1. Al₂As₂InSb (space group P3m1): r²SCAN calculated minimum direct energy gap 0.157 eV
2. strontium acetylide-II (space group C2/c), -3% strain along [001], no Poisson relaxation: PBE min. optical phonon freq. at Γ (imag. as negative) 57.56 1/cm, mean electronic dielectric constant ε∞ 3.588, directionally averaged long-wavelength refractive index 1.894
3. B1-molybdenum mononitride: optB88-vdW volume per atom 10.3 Å^3/atom [observed: MoN (P63mc): volume = 10.01 Å³/atom (diffraction)]
4. CaIn₂Si₂ (space group P4mm): PBEsol cell length a 4.356 Å, cell parameter along the c axis 7.153 Å, crystallographic density Dx 3.988 g/cm³, mean distance to the closest neighbouring atom 2.777 Å
5. As₂CaGa₂ (space group R3̄m), +1% uniaxial strain parallel to [112̄0]: PET-OMAD-S (machine-learned potential) volume per atom 22.7 Å^3/atom
6. AsPRb₂V (space group Immm), at 3 GPa: PBEsol cell length a 4.658 Å, unit-cell edge length b 4.809 Å, cell parameter along the c axis 11.10 Å, crystallographic density Dx 4.380 g/cm³, mean distance to the closest neighbouring atom 2.706 Å, shortest V–neighbor distance in the first coordination shell 2.329 Å
7. MgO₂Zn (space group P4̄m2), +1% biaxial strain in (001), no Poisson relaxation: LDA min. optical phonon freq. at Γ (imag. as negative) 186.2 1/cm
8. AlCo (space group Pm3̄m), in the TiCo lattice: PBEsol B0 114 GPa [observed: unstrained AlCo (Pm-3m): bulk modulus = 162 GPa]
9. h-boron nitride, -3% equibiaxial strain in (0001): r²SCAN (remark: doubtful) hole conductivity effective mass (directional harmonic mean) 1.186 m0
10. Co₃Cu₂ (space group P3m1), -1% equibiaxial strain in (0001): PBE net magnetic moment μ 0.94 μB per atom
11. FeGdPt (space group Imma), -1.2% equibiaxial strain in (001): PBE net magnetic moment μ 3.05 μB per atom
12. AlBiO₆Pb₂ (space group Fm3̄m), at 6 GPa: PBE calculated minimum direct energy gap 0.506 eV